We ran HLE17 on monoclinic CdCa₂IBr₅ in Cm (-1.2% [010] uniaxial strain) and found that its computed bandgap is 3.47 eV. We ran HSE06 on rhombohedral ZnCdMgSe₃ in R3m (remark: without LO-TO splitting) and found that its top zone-centre optical mode is 294 cm^-1. When orthorhombic V₂O₃ in Immm is calculated with r²SCAN, the density of electronic states g(E) within roughly 0.2 eV on either side of the Fermi level is 0.455 states/eV per atom, the Drude plasma energy ħω_p averaged over directions is 2.760 eV and the orientation-averaged ρλ product is 16.60 10⁻¹⁶ Ω m². When V2O3 (R-3c) is measured, the plasma energy is 1.34 eV (in the basal plane, with a mid-infrared band fitted separately, at 200 K, from reflectance in the basal plane, on a single crystal). When tetragonal PbGa₂MgN₄ in I4̄2m (constrained to the MgGa₂SnN₄ lattice) is calculated with r2SCANh, the computed bandgap is 1.70 eV. When monoclinic Ga₃InNAs₃ in Pm is calculated with PBEsol (remark: without LO-TO splitting), the top zone-centre optical mode is 536 cm^-1. We ran PBEsol on monoclinic ordered SrS₀.₈Se₀.₂ in C2/m and found that its orientationally averaged electronic relative permittivity εr,∞ is 4.963 and its polarization-averaged long-wavelength refractive index is 2.228. We ran PET-MAD-S 1.6 (machine-learned potential) on hexagonal CsBrF₂ in P6₃/mmc (remark: without LO-TO splitting) and found that its top zone-centre optical mode is 491 cm^-1. When PbS2 in I4/mcm (+2.4% uniaxial strain along [100]) is calculated with r2SCAN+SOC, the computed bandgap is 0.00 eV. When orthorhombic Ga₂AgCuPt₄ in Cmmm is calculated with rev-vdW-DF2 (remark: doubtful: the cell and its end members may not have kept one structure), the energy of mixing ΔE_mix (reference states: Pt₂CuGa and Pt₂AgGa, both in space group I4/mmm) is 9.673 meV/atom. When Mn2N in P63/mmc (+3.6% biaxial strain in the (0001) plane) is calculated with vdW-DF, the lowest optical-branch frequency at the BZ center (negative for an imaginary mode) is 154.3 cm^-1. When PtCoGeSi in Pmn21 is calculated with PBEsol, the Debye temperature ΘD from the average sound velocity is 398.1 K. When tetragonal Au₄KRbP₂ in I4̄ is calculated with PBEsol, the electron effective mass is 0.10 m_e.